Computed values

CaSO4 (space group Cmcm) by GGA-PBE → volume 13 Å³/atom; vs experimental value: volume = 12.71 Å³/atom (diffraction)
Rb4CdI6 (space group #229) by r²SCAN+rVV10 → net magnetic moment 0.0 μB/atom